First-principles data

| compound | space group | system | theory | remark | result | observed |
|---|---|---|---|---|---|---|
| RuNiSi | P4/nmm | - | PBEsol | - | atomic volume 12.0 Å³ per atom | - |
| rhombohedral cadmium scandium aluminum oxide Cd$_2$Sc$_3$AlO$_8$ | R$\bar{3}$m, rhombohedral | - | LAK | doubtful: it includes the strain energy of another functional's geometry | formation enthalpy -3.06 eV/atom | - |
| cubic chromium germanide Cr$_7$Ge | Pm$\bar{3}$, cubic | +2% biaxial strain in the (111) plane | r2SCAN+SOC | - | density of states N(E) averaged over approximately E$_F$ ± 0.2 eV 0.771 states/eV per atom | - |
| tetragonal Sr$_4$SbAsBr$_2$ | I$\bar{4}$m2, tetragonal | - | HSE06 | - | calculated bandgap energy 1.75 eV | - |
| monoclinic Sc$_2$Cr$_2$CSi$_2$ | C2/m, monoclinic | +3% uniaxial strain along [001] | r2SCAN | - | length of lattice vector a 10.41 angstrom; b 3.439 angstrom; c 6.903 angstrom; mass per unit volume 4.323 g/cc; avg. NN distance r$_{NN}$ 2.157 angstrom; shortest bond length from Cr to its first coordination sphere 1.880 angstrom | - |
| orthorhombic molybdenum indium gallium oxide Mo$_2$InGaO$_8$ | Imm2, orthorhombic | at 2.5 GPa | r2SCAN | - | atomic volume 11.2 Å³ per atom | - |
| cubic Nb$_4$Mn$_4$Ni$_4$Al$_3$Ga | P$\bar{4}$3m, cubic | - | r2SCAN | - | atomic volume 13.2 Å³ per atom | - |
| SrCaY4O8 | #38 | - | r2SCAN | - | length of lattice vector a 11.00 angstrom; b 3.333 angstrom; c 11.07 angstrom; mass per unit volume 4.999 g/cc; avg. NN distance r$_{NN}$ 2.266 angstrom | - |
| tetragonal Hf$_2$MoCo$_6$Al$_3$ intermetallic | P4/mmm, tetragonal | +1.2% biaxial strain in the (001) plane | PBEsol+DMFT | - | calculated bandgap energy 0.00 eV | - |
| monoclinic rhenium molybdenum platinum selenide ReMo$_2$PtSe$_8$ | P2/m, monoclinic | - | SOGGA | - | density of states N(E) averaged over approximately E$_F$ ± 0.4 eV 0.675 states/eV per atom | - |
| Mn2Hf3Si4 | C2/m | - | r2SCAN | - | atomic volume 15.1 Å³ per atom | - |
| magnesium chloride | - | 2D sheet, -0.5% biaxial strain in its plane | r2SCAN | - | lowest optical phonon frequency at Γ (imaginary shown as negative) 157.5 cm⁻¹ | - |
| rhombohedral GaB$_4$P$_5$ | R3m, rhombohedral | -1.5% biaxial strain in the (0001) plane | r2SCAN | - | atomic volume 12.8 Å³ per atom | - |
| Au4Cu3 | Immm | - | PBEsol | - | atomic volume 14.6 Å³ per atom | - |
| HfSiC2 | P3m1 | - | HSE06@PBE | - | calculated min. direct gap 1.633 eV | - |
| tetragonal barium cobalt lithium nitride Ba$_2$CoLiN | P4/mmm, tetragonal | - | BEEF-vdW | - | formation enthalpy -0.20 eV/atom | - |
| Pt6Al8Si | R-3 | - | PBEsol | - | atomic volume 15.7 Å³ per atom | - |
| tetragonal Sc$_3$Ni$_2$Zn intermetallic | P4/mmm, tetragonal | - | PET-OMat-S (machine-learned potential) | - | lowest optical phonon frequency at Γ (imaginary shown as negative) 88.85 cm⁻¹ | - |
| orthorhombic tungsten molybdenum sulfide W$_3$MoS$_8$ | Imm2, orthorhombic | - | GFN1-xTB (tight binding) | doubtful: it relaxed to a cell whose proportions differ from the given one's by over 8% | atomic volume 17.2 Å³ per atom | - |
| trigonal indium silicide In$_2$Si$_7$ | P$\bar{3}$1m, trigonal | - | HSE06 | doubtful: it includes the strain energy of another functional's geometry | formation enthalpy 0.69 eV/atom | - |
| tetragonal yttrium chromium germanide YCr$_2$Ge$_2$ | I4/mmm, tetragonal | at 7.5 GPa | r2SCAN+rVV10 | - | density of states N(E) averaged over approximately E$_F$ ± 0.2 eV 0.392 states/eV per atom; highest spin magnetic moment among all atomic sites 2.912 μ_B | - |
| ZrMoSnS6 | P3m1 | - | rev-vdW-DF2 | - | atomic volume 20.8 Å³ per atom | - |
| W | Pm-3n | +2% uniaxial strain along [111] | EAM (force field) | - | atomic volume 15.4 Å³ per atom | unstrained W (Pm-3n): volume = 16.42 Å³/atom (diffraction) |
| monoclinic C$_2$H$_4$Sb$_4$ | P2$_1$/c, monoclinic | +2% biaxial strain in the (010) plane, other dimensions held | HSE06+D3(BJ) | - | calculated bandgap energy 0.00 eV | - |
| VMoNi14 | Imm2 | - | HSE06 | doubtful: it includes the strain energy of another functional's geometry | formation enthalpy 0.17 eV/atom | - |
| trigonal W$_3$S$_2$Se$_4$ | P3m1, trigonal | +1.5% uniaxial strain along [11-20], other dimensions held | sX-LDA | - | calculated min. direct gap 0.961 eV | - |
| cubic scandium tungsten fluoride ScWF$_6$ | Fm$\bar{3}$m, cubic | - | PBEsol | - | density of states N(E) averaged over approximately E$_F$ ± 0.2 eV 1.355 states/eV per atom; modulus of rigidity (Hill average) 31.21 GPa; polycrystalline Young's modulus (Hill) 85.16 GPa; second-order elastic constant C$_{11}$ 270.7 GPa; second-order elastic constant C$_{12}$ 21.64 GPa; second-order elastic constant C$_{44}$ 5.69 GPa | - |
| MnPt2Co | I4/mmm | - | r2SCAN-L | not the ground state; doubtful: it includes the strain energy of another functional's geometry | formation enthalpy -0.24 eV/atom | - |
| cubic TaTcIrAl intermetallic | F$\bar{4}$3m, cubic | - | PET-MAD-S 1.6 (machine-learned potential) | - | atomic volume 14.9 Å³ per atom | - |
| triclinic Mg$_2$MnTeO$_6$ | P1, triclinic | spins 120° spiral | HSE06 | - | highest spin magnetic moment among all atomic sites 4.551 μ_B; E − E(FM start) -6.400 meV per Mn atom | - |
| TiCo2CuAlGa | Amm2 | - | PET-OMat-S (machine-learned potential) | - | atomic volume 12.8 Å³ per atom | - |
| orthorhombic mercury magnesium sulfide Hg$_3$MgS$_4$ | Amm2, orthorhombic | - | HSE06 | - | calculated bandgap energy 1.12 eV | - |